Simulation summary

tetragonal TiSi [P4/mmm], in the unit cell of TiAl; r²SCAN (remark: doubtful); mean Fermi velocity: 4.454 10⁵ m/s
ZrPd [P4/nmm]; AM05 (remark: doubtful); mean Fermi velocity: 2.845 10⁵ m/s
bcc V, uniaxial [111] strain of -1.5%; r²SCAN; mean Fermi velocity: 4.119 10⁵ m/s; Drude plasma energy (mean over directions): 8.214 eV; Drude plasma energy (in the basal plane): 8.212 eV; Drude plasma energy (along c): 8.219 eV; resistivity times mean free path, ρλ (mean over directions): 3.515 10⁻¹⁶ Ω m²; resistivity times mean free path, ρλ (in the basal plane): 3.495 10⁻¹⁶ Ω m²; vs observed: unstrained V (Im-3m): plasma energy = 5.29 eV (from infrared Drude fit, optical), plasma energy = 5.16 eV (Drude fit by eye to infrared optical constants)
tetragonal MgScSi2 [P4/mmm], in the unit cell of MgScGe2; GGA-PBEsol (remark: doubtful); mean Fermi velocity: 6.056 10⁵ m/s
cubic Hf3Sn [Pm-3m]; PBEsol+SOC; mean Fermi velocity: 2.965 10⁵ m/s
tetragonal Pt3Cu [I4/mmm]; SOGGA (remark: doubtful); mean Fermi velocity: 2.656 10⁵ m/s
tetragonal ZrSe [P4/nmm], in the unit cell of ZrS; WC (remark: doubtful); mean Fermi velocity: 4.413 10⁵ m/s
cubic MgYAuGa [F-43m], ε = +2% along [110], all other strain components zero; GGA-PBEsol; mean Fermi velocity: 8.229 10⁵ m/s; energy relative to the unstrained cell: 3.235 meV/atom; uniaxial stress, positive in tension: 2.489 GPa
cubic Au3Rh [Pm-3m]; GGA-PBEsol; mean Fermi velocity: 3.745 10⁵ m/s; shear modulus (Hill average): 32.37 GPa; Young's modulus (Hill average): 92.09 GPa; elastic constant C11: 218.5 GPa; elastic constant C12: 187.0 GPa; elastic constant C44: 52.21 GPa
cubic Nb2CrCu [Fm-3m]; r2SCAN+rVV10 (remark: doubtful); mean Fermi velocity: 3.464 10⁵ m/s
trigonal InSnSb [P3m1], uniaxial [0001] strain of -0.75%; OFR2 (remark: doubtful); mean Fermi velocity: 8.484 10⁵ m/s
L12 TiPd3, +0.75% equibiaxial strain in (111); r²SCAN; mean Fermi velocity: 2.229 10⁵ m/s; energy relative to the unstrained cell: 1.983 meV/atom; mean in-plane stress, positive in tension: 2.828 GPa
L12 Pt3Pd, in the unit cell of Pt3Ag; BEEF-vdW (remark: doubtful); mean Fermi velocity: 2.536 10⁵ m/s
rhombohedral MoGeO2 [R-3m], uniaxial [11-20] strain of -1%; r²SCAN; mean Fermi velocity: 6.546 10⁵ m/s; energy relative to the unstrained cell: 0.501 meV/atom; uniaxial stress, positive in tension: -1.812 GPa
In2SnPb [I-4m2], -2% uniaxial strain along [010]; DFT-LDA (remark: doubtful); mean Fermi velocity: 10.13 10⁵ m/s
hexagonal WZrGe2 [P-6m2]; HSE; mean Fermi velocity: 4.927 10⁵ m/s